First-principles data

We ran SevenNet-0 (machine-learned potential) on monoclinic B<sub>3</sub>Al<sub>5</sub>N<sub>8</sub> in Pm, monoclinic and found that its volume per atom is 8.8 A^3/atom.
When trigonal ordered W<sub>0.5</sub>Mo<sub>0.5</sub>Se<sub>2</sub> in P-3m1, trigonal (uniaxially strained by -1.5% along [11-20]) is calculated with GFN1-xTB (tight binding), the volume per atom is 19.1 A^3/atom.
Experiment gives unstrained V2ZnO6 (C2) a volume of 11.07 Å³/atom (diffraction). When brannerite-type V<sub>2</sub>ZnO<sub>6</sub> (under biaxial strain of -1.6% in the (001) plane) is calculated with PBEsol, the volume per atom is 10.9 A^3/atom.
We ran GFN1-xTB (tight binding) on Ti3CN2 in Cmcm and found that its volume per atom is 9.4 A^3/atom.
When Li2HfO3 in C2/c is calculated with PET-MAD-S 1.6 (machine-learned potential), the volume per atom is 9.9 A^3/atom.
When rhombohedral In<sub>4</sub>NPAs<sub>2</sub> in R3m, rhombohedral (uniaxially strained by -4.5% along [0001]) is calculated with PBE, the volume per atom is 24.7 A^3/atom.
In the lab, unstrained CuCrS2 (R3m) shows a volume of 16.35 Å³/atom (300 K, diffraction). When CuCrS2 in R3m (-2% biaxial strain in the (0001) plane) is calculated with PBEsol, the volume per atom is 15.3 A^3/atom.
When orthorhombic MoLaP<sub>3</sub> in Ama2, orthorhombic (at 2 gigapascals) is calculated with PBEsol, the volume per atom is 21.8 A^3/atom.
Measurements on PbTe (Fm-3m) find a volume of 33.36 Å³/atom (120 K, diffraction). When rocksalt PbTe in Fm-3m, cubic is calculated with PBE, the volume per atom is 35.3 A^3/atom.
We ran PET-OMat-S (machine-learned potential) on orthorhombic ordered Zr<sub>0.5</sub>Hf<sub>0.5</sub>TaSi in Amm2, orthorhombic (at 6 gigapascals) and found that its volume per atom is 17.3 A^3/atom.
We ran PET-OMAD-S (machine-learned potential) on monoclinic ordered Sn<sub>0.25</sub>Si<sub>0.75</sub>O<sub>2</sub> in P2/m, monoclinic (uniaxially strained by -1.5% along [001]) and found that its volume per atom is 8.8 A^3/atom.
We ran PET-MAD-S 1.6 (machine-learned potential) on FeSi-type CoSi (under biaxial strain of +1% in the (111) plane) and found that its volume per atom is 10.6 A^3/atom.
We ran PBE on tetragonal As₂LuRh₂ in P4/nmm, no. 129 and found that its volume per atom is 17.7 A^3/atom.
As measured, MoN (P63mc) has a volume of 10.01 Å³/atom (diffraction). When hexagonal MoN in P6<sub>3</sub>/mmc, hexagonal is calculated with PBEsol, the volume per atom is 9.8 A^3/atom.
When Lu2GaAlO6 in R3 is calculated with r2SCAN, the volume per atom is 10.6 A^3/atom.
We ran PET-OMat-S (machine-learned potential) on orthorhombic PdFe<sub>3</sub>B<sub>2</sub> in Fmm2, orthorhombic and found that its volume per atom is 9.9 A^3/atom.